DFT results

According to PBE, the (0 1 0) surface plane of ordered Hf₀.₅Ti₀.₅O₂ (space group P2₁2₁2, #18) (7.6 Å slab) has an electron affinity (EA) of 3.85 eV.

At the PBE+D3 level, a sheet of AlN shows an electron affinity (EA) of 2.30 eV.

According to PBEsol, the (100) surface of Lu2Si3N4O3 (space group P-421m) (7.6 Å film) has an electron affinity (EA) of 3.30 eV.

At the PBE+D3(BJ) level, a sheet of WS2 (space group P63/mmc) (4 layers) shows an electron affinity (EA) of 4.02 eV. Experiment gives WS2 (R3m) an electron affinity of 3.62 eV (film, 1 layer, inverse photoemission with UPS).

According to HSE06@PBE, the (112̄0) surface plane of CdPbSe₂ (space group R3̄m, #166) (8.3 Å slab) has an electron affinity (EA) of 3.60 eV.

According to HSE06@PBE, the (0 1 0) surface plane of beta-TaNO (7.6 Å slab) has an electron affinity (EA) of 2.27 eV.

At the r2SCAN+D4 level, the (0 0 1) surface plane of rutile-type MgH₂ (4.5 Å slab) shows an electron affinity (EA) of 1.58 eV.

At the PBE level, a sheet of TiS₂ shows an electron affinity (EA) of 5.66 eV.

According to LAK, the (001) surface of SnGe2O6 (space group C2/c) (5.3 Å film) has an electron affinity (EA) of 5.35 eV.

At the LDA level, the (110) surface of zinc-blende GaN (space group F-43m) (11.1 Å film) shows an electron affinity (EA) of 4.57 eV. Experiment gives GaN (P63mc) an electron affinity of 4.1 eV.

At the PBE level, a sheet of ReVSe₃S (remark: doubtful) shows an electron affinity (EA) of 4.09 eV.

At the PBE level, the (112̄0) surface plane of PdCs₂C₂ (space group P3̄m1, #164) (8.6 Å slab) shows an electron affinity (EA) of 1.62 eV.